Calculated properties

Calculations on Ce2 Nb3 S12 Ta3 (P-62m) with r²SCAN (remark: the magnetic order is undecided) yield a largest atomic magnetic moment of 0.99 Bohr magnetons and a saturation magnetic polarisation J_s of 0.00 T.
With r²SCAN, we obtain for Al6 Cu3 Fe1 (P-3m1) a largest atomic magnetic moment of 1.34 Bohr magnetons, a saturation magnetic polarisation J_s of 0.08 T, an absolute spin polarisation at the Fermi level of 15 % and an energetic preference for ferromagnetism over the lowest-lying alternative ordering of 9 meV per magnetic atom.
Experiment gives La2NiO4 (P42/ncm) an ordered moment of 1.7 μB (for Ni, roughly). Calculations on low-temperature tetragonal La2NiO4 with r2SCAN+U yield a largest atomic magnetic moment of 1.61 Bohr magnetons, a saturation magnetic polarisation J_s of 0.00 T and an energetic preference for ferromagnetism over the lowest-lying alternative ordering of -118.9 meV per magnetic atom.
Calculations on C8 Nb7 V1 (Fm-3m) with r²SCAN yield a largest atomic magnetic moment of 0.99 Bohr magnetons, a saturation magnetic polarisation J_s of 0.05 T, an absolute spin polarisation at the Fermi level of 1 % and an energetic preference for ferromagnetism over the lowest-lying alternative ordering of 37 meV per magnetic atom.
Calculations on FeCo2Be (Fm-3m) with OFR2 yield a largest atomic magnetic moment of 2.51 Bohr magnetons, a saturation magnetic polarisation J_s of 1.31 T, an absolute spin polarisation at the Fermi level of 16 % and an energetic preference for ferromagnetism over the lowest-lying alternative ordering of 117 meV per magnetic atom.
With r2SCAN+U, we obtain for Ag2CuO4 (Pc) a largest atomic magnetic moment of 0.62 Bohr magnetons, a saturation magnetic polarisation J_s of 0.00 T and an energetic preference for ferromagnetism over the lowest-lying alternative ordering of -14 meV per magnetic atom.
With r²SCAN, we obtain for Ta5Fe6GeSb4 (R3m) a largest atomic magnetic moment of 2.01 Bohr magnetons, a saturation magnetic polarisation J_s of 0.04 T, an absolute spin polarisation at the Fermi level of 0.00 % and an energetic preference for ferromagnetism over the lowest-lying alternative ordering of -43 meV per magnetic atom.
Calculations on lithium superoxide (LiO2) (R-3m) with r²SCAN (remark: the magnetic order is undecided) yield a largest atomic magnetic moment of 0.32 Bohr magnetons, a saturation magnetic polarisation J_s of 0.00 T, an absolute spin polarisation at the Fermi level of 0.00 % and an energetic preference for ferromagnetism over the lowest-lying alternative ordering of -2 meV per magnetic atom.
Calculations on Fe1 O16 Pd15 (Fmmm) with r2SCAN+U (remark: the magnetic order is undecided) yield a largest atomic magnetic moment of 3.42 Bohr magnetons, a saturation magnetic polarisation J_s of 0.11 T, an absolute spin polarisation at the Fermi level of 10 % and an energetic preference for ferromagnetism over the lowest-lying alternative ordering of 0.0 meV per magnetic atom.
With r²SCAN, we obtain for B4 Co1 Mn3 (Pm) a largest atomic magnetic moment of 2.28 Bohr magnetons, a saturation magnetic polarisation J_s of 1.20 T, an absolute spin polarisation at the Fermi level of 31 % and an energetic preference for ferromagnetism over the lowest-lying alternative ordering of 52 meV per magnetic atom.
With r2SCANh, we obtain for Al2 Ca3 Cr3 O12 (Ia-3d) a largest atomic magnetic moment of 1.52 Bohr magnetons and a saturation magnetic polarisation J_s of 0.31 T.
Calculations on Nb1 Te3 Ti1 (Cm) with r2SCAN+rVV10 (remark: the magnetic order is undecided) yield a largest atomic magnetic moment of 0.79 Bohr magnetons, a saturation magnetic polarisation J_s of 0.08 T and an absolute spin polarisation at the Fermi level of 9 %.
Calculations on Sm2IrO6 (I41/a) with r²SCAN (remark: 4f moments left out) yield a largest atomic magnetic moment of 1.11 Bohr magnetons, a saturation magnetic polarisation J_s of 0.00 T and an energetic preference for ferromagnetism over the lowest-lying alternative ordering of -39 meV per magnetic atom.
With r2SCAN+U, we obtain for TlBiNiMnO6 (P-1) a largest atomic magnetic moment of 2.73 Bohr magnetons, a saturation magnetic polarisation J_s of 0.52 T and an energetic preference for ferromagnetism over the lowest-lying alternative ordering of 17 meV per magnetic atom.
Calculations on CdMnIn4O8 (F-43m) with r2SCAN+U yield a largest atomic magnetic moment of 4.18 Bohr magnetons, a saturation magnetic polarisation J_s of 0.00 T and an energetic preference for ferromagnetism over the lowest-lying alternative ordering of -1 meV per magnetic atom.
Calculations on Ho3Ni2TaO9 (P21/c) with r2SCAN+U (remark: 4f moments left out) yield a largest atomic magnetic moment of 1.69 Bohr magnetons and an energetic preference for ferromagnetism over the lowest-lying alternative ordering of -34.6 meV per magnetic atom.